Computed values

In experiments on InSe (P-6m2), a = 4.005, c = 16.64 Å (X-ray diffraction). r²SCAN+D3(BJ) gives epsilon-InSe a unit cell dimension a of 4.024 Å and a unit-cell edge length c of 16.88 Å. In experiments on AgC4N3 (Ima2), a = 8.064, b = 9.777, c = 6.279 Å (single crystal, 100 K, single-crystal X-ray diffraction, on the paper's own axes). HSE06+D3 gives AgC₄N₃ in Ima2 a unit cell dimension a of 7.895 Å, a lattice parameter b of 10.26 Å, a unit-cell edge length c of 6.358 Å, a mass per unit volume of 2.552 g cm⁻³, a mean nearest-neighbour distance of 1.310 Å and an average distance from Ag to its 3 nearest neighbors of 2.205 Å. DFT-r2SCAN gives ordered In₀.₇₅Ga₀.₂₅Sb in P4̄m2 a unit cell dimension a of 4.602 Å and a unit-cell edge length c of 12.75 Å. DFT-r2SCAN predicts that ordered CsCl₀.₂₅I₀.₇₅ in Cmmm has a unit cell dimension a of 10.77 Å, a lattice parameter b of 15.20 Å and a unit-cell edge length c of 5.370 Å. DFT-r2SCAN predicts that VNa₃O₃S in R3c has a unit cell dimension a of 8.504 Å and a unit-cell edge length c of 12.12 Å. DFT-HSE06 predicts that the point defect Sb_{P} in CsPO₂H₂ in Pnma (on 1 of 8 sublattice sites) has a unit cell dimension a of 8.652 Å, a lattice parameter b of 6.739 Å, a unit-cell edge length c of 8.191 Å, an avg. dopant–NN distance (4 neighbors) of 1.775 Å and a lattice volume change on a per-atom basis of 1.295 %. DFT-r2SCAN gives Al substituting for Mg (next to 3 In, 3 Ir, 4 Mg and 1 Ni) in Mg4IrNiIn2 in P-6m2 (25% Al) a unit cell dimension a of 4.521 Å, a unit-cell edge length c of 8.253 Å, an avg. dopant–NN distance (11 neighbors) of 2.900 Å and a lattice volume change on a per-atom basis of -3.209 %. DFT-r2SCAN gives the point defect Mn_{V} (8-fold site) in V₅CAs₃ in P6₃/mcm (on 1 of 20 sublattice sites) a unit cell dimension a of 7.096 Å, a unit-cell edge length c of 5.270 Å, an avg. dopant–NN distance (8 neighbors) of 2.563 Å and a lattice volume change on a per-atom basis of 0.544 %. DFT-r2SCAN gives Co substituting for Nb (12-fold site) in Nb5Se4 in I4/m (1 in 15) a unit cell dimension a of 9.910 Å, a unit-cell edge length c of 3.427 Å, an avg. dopant–NN distance (12 neighbors) of 2.838 Å and a lattice volume change on a per-atom basis of -1.332 %. DFT-HSE06 gives P substituting for O in Li2O in P42/mnm (1 in 8) a unit cell dimension a of 4.473 Å, a unit-cell edge length c of 3.125 Å, an avg. dopant–NN distance (6 neighbors) of 2.292 Å and a lattice volume change on a per-atom basis of 12.30 %. DFT-PBEsol gives the point defect Mn_{Cu} (site 2 of 2) in Cu₃Ag₅ in Pmm2 (on 1 of 12 sublattice sites) a unit cell dimension a of 2.816 Å, a lattice parameter b of 5.672 Å, a unit-cell edge length c of 7.419 Å, an avg. dopant–NN distance (12 neighbors) of 2.710 Å and a lattice volume change on a per-atom basis of 0.617 %. DFT-r2SCAN gives RuBaPF in P4/nmm a unit cell dimension a of 4.082 Å, a unit-cell edge length c of 9.363 Å, a mass per unit volume of 6.139 g cm⁻³, a mean nearest-neighbour distance of 2.471 Å and a minimum interatomic distance of 2.334 Å.